Simulation summary

orthorhombic YGa4 (space group Imma), (100) slab, thickness t = 6.6 Å
functional: r2SCAN+SOC
remark: doubtful
D(E) averaged from about 0.2 eV below to about 0.2 eV above E_F: 0.312 states/eV per atom

trigonal Sr3P2 (space group P-3m1), (10-10) slab, thickness t = 17.6 Å
functional: mBEEF
remark: doubtful: it includes the strain energy of another functional's geometry
surface energy σ: 1.1 J/m2

Ga3Al2NP4, (010) surface slab, approximately 8 Å thick, indexed in the ordered unit cell, with Sb on the outermost P sites
functional: HSE
calculated E_g^dir: 1.706 eV

trigonal Pb2GeBr6 (space group P-31m), ultrathin sheet, 1-layer
functional: HSE03
EA: 4.0 eV

scotlandite (PbSO3), (010) slab, thickness t = 10.6 Å
functional: HSE06@PBE
EA: 2.7 eV

orthorhombic Sc2Cd (space group Fmmm)
functional: GGA-PBEsol
calculated energy band gap: 0.0 eV

La5ScZn4, (110) surface slab, ~8 Å thick, outermost Zn replaced by Cu
functional: r²SCAN
calculated energy band gap: 0.0 eV

tetragonal Sc3Ir2Sn (space group P4/mmm), O_i^{×}, 24-atom supercell, elemental reference states
functional: r²SCAN
defect formation enthalpy ΔH_f: -3.4 eV

tetragonal MgZn3O4 (space group I4/mmm), (100) slab, thickness t = 10.6 Å
functional: HISS
calculated energy band gap: 3.6 eV
expt.: MgZn3O4 (alloy, P63mc): band gap = 3.83 eV (film, optical absorption)

trigonal ScInGaN3 (space group P3m1), v_Ga^{×} (site 2 of 2), 36-atom supercell, elemental reference states
functional: r²SCAN
defect formation enthalpy ΔH_f: 6.2 eV

double perovskite Ba2LaIrO6 (space group R-3)
functional: GGA-PBEsol
D(E) averaged from about 0.4 eV below to about 0.4 eV above E_F: 0.406 states/eV per atom
spin polarization near E_F: -44.53 %
largest local spin magnetic moment μ_spin: 0.936 μ_B

MgPd5Al4 (space group P4/mmm), (110) surface, 8.6 Å film
functional: r2SCAN+D3(BJ)
D(E) averaged from about 0.2 eV below to about 0.2 eV above E_F: 0.382 states/eV per atom

orthorhombic In2PAs (space group Pca21)
functional: HSEsol
remark: doubtful: the gap is so narrow that the bands may be crossed or inverted
calculated energy band gap: 0.1 eV

trigonal W5MoN6 (space group P3m1), v_N^{×} (site 2 of 6), 48-atom supercell, elemental reference states
functional: GGA-PBEsol
defect formation enthalpy ΔH_f: 1.8 eV

Mg2HgZnTe4 (space group P3m1), neutral Zn vacancy, 32-atom cell, from the pure elements
functional: DFT-LDA
remark: doubtful: it includes the strain energy of another functional's geometry
defect formation enthalpy ΔH_f: 2.6 eV

triclinic Cd2Hg3Zn2Te7 (space group P1), In_Hg (site 3 of 3), substituted fraction x = 1/6
functional: r²SCAN
a-axis length: 4.561 Å
unit cell dimension b: 10.25 Å
c: 11.22 Å
average distance from the dopant site to its 4 nearest neighbors: 2.884 Å
relative change in volume per atom: 1.246 %